PBE gives WVO4 (space group Cmmm) (-1% uniaxial strain along [010]) a volume per atom of 10.8 Å^3/atom.

rigid-ion Morse (force field) gives TiSi₃O₈ (space group C2/m) ((010) in-plane biaxial strain of +0.75%) a volume per atom of 8.9 Å^3/atom.

AM05 predicts that cubic lead(II) titanate (space group Pm3̄m) (Pmmm prior to relaxation) has a volume per atom of 12.1 Å^3/atom. Experimentally, PbTiO3 (P4mm) has a volume of 12.66 Å³/atom (90 K, diffraction).

PBEsol predicts that the cesium rubidium fluoride CsRbF₂ (space group P4/mmm) has a volume per atom of 24.5 Å^3/atom.

PBE predicts that TaNb5C2N4 (space group C2/m) (+1.6% biaxial strain in the (010) plane) has a volume per atom of 11.2 Å^3/atom.

optB88-vdW gives Hg₈SSe₃Te₄ (space group C2/m) a volume per atom of 27.0 Å^3/atom.

PET-OMat-S (machine-learned potential) gives Mg3PbS4 (space group Pm-3m) a volume per atom of 20.7 Å^3/atom.

PBEsol gives simple cubic elemental bismuth a volume per atom of 33.5 Å^3/atom. In the lab, Bi (R-3m) shows a volume of 35.38 Å³/atom (diffraction).

PBEsol gives A-type scandium sesquioxide (+2.4% [112̄0] uniaxial strain) a volume per atom of 10.9 Å^3/atom. When unstrained Sc2O3 (Ia-3) is measured, the volume is 11.92 Å³/atom (diffraction).

SevenNet-l3i5 (machine-learned potential) gives Ti4Si3Ge (space group P2/m) (remark: doubtful) a volume per atom of 15.0 Å^3/atom.

r²SCAN predicts that D022 tantalum trialuminide (+1% [110] uniaxial strain) has a volume per atom of 15.8 Å^3/atom. In experiments on unstrained TaAl3 (I4/mmm), the volume is 15.75 Å³/atom (293 K, diffraction).

PET-OMat-S (machine-learned potential) predicts that CuSbF₄ (space group Cmmm) (under 12 GPa pressure) has a volume per atom of 13.3 Å^3/atom.